Q: What does HSE06 give for triclinic Cs$_{2}$Li$_{2}$SiO$_{4}$ (#2)?
A: The computed direct gap E$_{g}$^dir is 5.68 eV and the computed band gap with SOC is 5.54 eV.

Q: What does HSE06 give for triclinic C$_{18}$H$_{13}$AuFP (#2)?
A: The computed direct gap E$_{g}$^dir is 3.87 eV, the computed band gap with SOC is 3.71 eV and the computed smallest direct gap including spin–orbit coupling (SOC) is 3.77 eV.

Task: estimate the HSE06 result for Eu2BN2I (P21/m).
Answer: computed direct gap E$_{g}$^dir 1.97 eV

Task: estimate the HSE06 result for orthorhombic BaPtS$_{2}$ (#63).
Answer: computed direct gap E$_{g}$^dir 0.90 eV, computed band gap with SOC 0.92 eV and computed smallest direct gap including spin–orbit coupling (SOC) 0.92 eV

Q: What does GW (G₀W₀@r²SCAN) give for trigonal NiS$_{2}$O$_{6}$F$_{2}$ (#147)?
A: The computed direct gap E$_{g}$^dir is 7.16 eV, the computed band gap with SOC is 7.12 eV, the separation of the spin-resolved valence band edges E$_{v}$↑ and E$_{v}$↓ is 0.37 eV, the abs(E$_{CBM}$↑ − E$_{CBM}$↓) is 1.04 eV, the Z(VBM) is 0.74 and the quasiparticle weight at the conduction band minimum is 0.71.

Q: What does HSE06 give for orthorhombic CsH (#63)?
A: The computed direct gap E$_{g}$^dir is 3.55 eV and the computed band gap with SOC is 3.46 eV.
In the lab, CsH (Fm-3m) shows a band gap of 4.4 eV (at zero pressure).

Task: estimate the HSE06 result for tetragonal Cs$_{5}$Br$_{4}$F (#79).
Answer: computed direct gap E$_{g}$^dir 5.50 eV, computed band gap with SOC 5.34 eV and computed smallest direct gap including spin–orbit coupling (SOC) 5.34 eV

Q: What does HSE06 give for monoclinic Co$_{5}$InSe$_{8}$ (#12)?
A: The computed direct gap E$_{g}$^dir is 0.93 eV, the computed band gap with SOC is 0.32 eV and the computed smallest direct gap including spin–orbit coupling (SOC) is 0.93 eV.

Task: estimate the HSE06 result for trigonal AcFeIrO$_{6}$ (#149).
Answer: computed direct gap E$_{g}$^dir 1.53 eV

Q: What does HSE06 give for monoclinic CaPbAc$_{2}$O$_{6}$ (#14)?
A: The computed direct gap E$_{g}$^dir is 4.26 eV, the computed band gap with SOC is 3.79 eV and the computed smallest direct gap including spin–orbit coupling (SOC) is 4.18 eV.

Q: What does HSE06 give for cubic F6Fr2NaRh (Fm-3m)?
A: The computed direct gap E$_{g}$^dir is 4.38 eV, the computed band gap with SOC is 4.27 eV and the computed smallest direct gap including spin–orbit coupling (SOC) is 4.27 eV.

Q: What does HSE06 give for tetragonal Sr$_{4}$GeP$_{4}$ (#137)?
A: The computed direct gap E$_{g}$^dir is 0.98 eV and the computed band gap with SOC is 0.96 eV.

Q: What does HSE06 give for trigonal KCoTeO$_{6}$ (#149)?
A: The computed direct gap E$_{g}$^dir is 2.18 eV and the computed band gap with SOC is 2.10 eV.

Q: What does r²SCAN+rVV10 give for monoclinic Rb$_{3}$Sr$_{2}$PaTe$_{6}$ (#12)?
A: The computed direct gap E$_{g}$^dir is 1.50 eV and the computed band gap with SOC is 1.27 eV.

Task: estimate the HSE06 result for Zn3PI3 (Pm).
Answer: computed direct gap E$_{g}$^dir 3.07 eV, computed band gap with SOC 2.88 eV and computed smallest direct gap including spin–orbit coupling (SOC) 2.88 eV

Task: estimate the r²SCAN+rVV10 result for monoclinic PdGa$_{2}$Br$_{4}$Cl$_{4}$ (#12).
Answer: computed direct gap E$_{g}$^dir 1.68 eV

Q: What does HSE06 give for tetragonal Sr$_{2}$GaO$_{3}$Cl (#129)?
A: The computed direct gap E$_{g}$^dir is 4.74 eV and the computed band gap with SOC is 4.15 eV.

Task: estimate the HSE06 result for PdS2O5 (Cmcm).
Answer: computed direct gap E$_{g}$^dir 2.51 eV and computed band gap with SOC 2.49 eV

Q: What does r²SCAN+rVV10 give for triclinic C$_{6}$H$_{4}$BaN$_{2}$O$_{5}$ (#2)?
A: The computed direct gap E$_{g}$^dir is 3.68 eV.

Q: What does HSE06 give for orthorhombic Ba$_{2}$In$_{2}$O$_{5}$ (#46)?
A: The computed direct gap E$_{g}$^dir is 2.19 eV and the computed band gap with SOC is 2.19 eV.
Experimentally, it has an optical gap of 2.94 eV (at an unstated temperature, by diffuse reflectance spectroscopy, on a polycrystal).

Q: What does HSE06 give for triclinic KLiNp$_{2}$Cl$_{8}$ (#2)?
A: The computed direct gap E$_{g}$^dir is 3.34 eV.

Task: estimate the HSE06 result for CaAl2Si3O10·3H2O (Cc).
Answer: computed direct gap E$_{g}$^dir 6.93 eV and computed band gap with SOC 6.93 eV

Q: What does r2SCAN give for trigonal CsTlIrF$_{6}$ (#149)?
A: The computed direct gap E$_{g}$^dir is 0.46 eV.

Q: What does HSE06 give for tetragonal MgNbVO$_{6}$ (#102)?
A: The computed direct gap E$_{g}$^dir is 2.24 eV and the computed band gap with SOC is 2.24 eV.

Task: estimate the r2SCAN result for monoclinic Ca$_{4}$SeS$_{3}$ (#13).
Answer: computed direct gap E$_{g}$^dir 2.68 eV

Q: What does r2SCAN give for orthorhombic MnIn$_{2}$PuO$_{8}$ (#65)?
A: The computed direct gap E$_{g}$^dir is 0.68 eV and the computed band gap with SOC is 0.52 eV.

Task: estimate the r2SCAN result for monoclinic Li3RbSe2 (C2/m).
Answer: computed direct gap E$_{g}$^dir 3.21 eV

Task: estimate the HSE06 result for monoclinic CaBiO$_{3}$ (#14).
Answer: computed direct gap E$_{g}$^dir 2.26 eV, computed band gap with SOC 1.45 eV and computed smallest direct gap including spin–orbit coupling (SOC) 2.13 eV

Task: estimate the GW (G₀W₀@r²SCAN) result for monoclinic Ag$_{3}$PO$_{4}$ (#15).
Answer: computed direct gap E$_{g}$^dir 2.66 eV, Z(VBM) 0.75, quasiparticle weight at the conduction band minimum 0.79, computed band gap with SOC 2.06 eV and computed smallest direct gap including spin–orbit coupling (SOC) 2.64 eV

Task: estimate the r²SCAN+rVV10 result for monoclinic CaYbAt$_{4}$ (#10).
Answer: computed direct gap E$_{g}$^dir 0.82 eV, computed band gap with SOC 0.32 eV and computed smallest direct gap including spin–orbit coupling (SOC) 0.32 eV

Task: estimate the HSE06 result for tetragonal AgGaSnTe$_{4}$ (#82).
Answer: computed direct gap E$_{g}$^dir 1.45 eV, computed band gap with SOC 0.93 eV and computed smallest direct gap including spin–orbit coupling (SOC) 1.15 eV

Task: estimate the HSE06 result for monoclinic IrBiSb (#14).
Answer: computed direct gap E$_{g}$^dir 0.61 eV, computed band gap with SOC 0.28 eV and computed smallest direct gap including spin–orbit coupling (SOC) 0.59 eV